Computed values

Compound; Symmetry; System; Theory; Remark; Result; experimental value
orthorhombic Co2Al; Cmmm, orthorhombic; -; r2SCAN-L; -; net magnetic moment μ 0.8 Bohr magnetons per atom; -
monoclinic Ca3PdZn8; C2/m, monoclinic; (100) surface plane, 13.1 Å thin film; optB88-vdW; -; E_vac − E_F 2.4 eV; -
rhombohedral Ca3ScCoO6; R-3c, rhombohedral; -; HSE06 hybrid DFT; -; "theoretical widest band gap in the vicinity of the Fermi level 4.636 eV; theoretical energy separation between the highest filled and lowest empty states 4.636 eV"; -
cubic La3CBi; Pm-3m, cubic; -; r2SCAN meta-GGA; -; theoretical bandgap energy 0.0 eV; -
LaScO3; P21/m; (001) surface, 12.8 Å film; SevenNet-l3i5+D3(BJ) (machine-learned potential); -; surface energy 0.8 J/m2; -
orthorhombic MgCu2SiS4; Pmn21, orthorhombic; Hf_{Cu}, 1 out of 8; optB86b-vdW; -; theoretical energy separation between the highest filled and lowest empty states 0.308 eV; -
tetragonal MnCo2Ga4; P4/mmm, tetragonal; neutral B_{i}, supercell of 28 atoms; r2SCAN meta-GGA; doubtful: the run may have ended in a false, metastable or unconverged electronic or spin state; "degree of spin polarisation around E_F -1.49 %; total spin moment m_s of the cell 2.555 μB"; -
tetragonal ScAgTe2; P-421m, tetragonal; -; GW (G0W0@PBEsol); -; "theoretical widest band gap in the vicinity of the Fermi level 1.133 eV; theoretical energy separation between the highest filled and lowest empty states 1.133 eV"; -
Sc4Ga2O; I4/mmm; (100) surface, 10.4 Å film; r2SCAN+D3(BJ)-ATM; -; E_vac − E_F 3.2 eV; -
LaIr2Ga2; P4/nmm; -; optPBE-vdW; -; mean density of states in a window of roughly ±0.4 eV centred on E_F 0.517 states/eV per atom; -
Mg₃BN₃; P4/mmm; copper substitutional on boron, 1 in 8; r2SCAN meta-GGA; doubtful; "total spin moment m_s of the cell 2 μB; largest local magnetic moment (spin contribution) 0.219 μB"; -
rhombohedral Zn3Al2Te6; R3, rhombohedral; neutral Va_{Te} (site 3 of 4), 33-atom cell, chemical potentials of the pure elements; DFT-LDA; doubtful: it includes the strain energy of another functional's geometry; E_f 3.0 eV; -
monoclinic In2Al3P2Sb3; Cm, monoclinic; neutral O_{i}, 30-atom cell, chemical potentials of the pure elements; r2SCAN+rVV10; doubtful: it includes the strain energy of another functional's geometry; E_f -3.3 eV; -
rhombohedral Ru2CoCu4Al; R3m, rhombohedral; Pb_{Al}, 1 out of 4; r2SCAN+rVV10; -; substitution energy E_sub 2.4 eV; -
trigonal Si3CGe2; P3m1, trigonal; -; GFN1-xTB (tight binding); -; mean density of states in a window of roughly ±0.4 eV centred on E_F 0.105 states/eV per atom; -
monoclinic Mg10Ag12CdPb; C2/m, monoclinic; -; r2SCAN meta-GGA; doubtful; formation energy referenced to the Immm phases of Mg5Ag6Pb and Mg5Ag6Cd 1.181 meV/atom; -
trigonal In2BNP2; P3m1, trigonal; -; DFT (PBEsol); -; mean density of states in a window of roughly ±0.4 eV centred on E_F 0.106 states/eV per atom; -
Ti2AlN; R3m; neutral Al interstitial, 28-atom cell, from the pure elements; SCAN; doubtful: it includes the strain energy of another functional's geometry; E_f 1.9 eV; -
barite (barium sulfate); -; (001) surface plane, 3.6 Å thin film; DFT (PBEsol); -; E_vac − E_VBM 6.4 eV; -
trigonal MgYNi2Ga2; P-3m1, trigonal; (10-10) surface plane, 10.8 Å thin film; vdW-DF2; doubtful: it includes the strain energy of another functional's geometry; surface energy 1.2 J/m2; -
orthorhombic AuAg4Sn; Amm2, orthorhombic; (110) surface plane, 7.7 Å thin film; BEEF-vdW; doubtful: the cells may differ in a second way, such as a distortion that only some of them made, so their differences needn't come from the stated change; E_vac − E_F 4.7 eV; -
δ-TaNO; -; -; HSEsol+SOC; -; theoretical bandgap energy 2.6 eV; TaNO (P21/c): band gap 2.25 eV (powder, optical)
monoclinic BaV2MoO8; C2/m, monoclinic; -; HSE06 hybrid DFT; doubtful; largest local magnetic moment (spin contribution) 1.458 μB; -
monoclinic In4TeSe2S; P2/m, monoclinic; -; HSE06+D3; -; V/N 31 Å³ per atom; -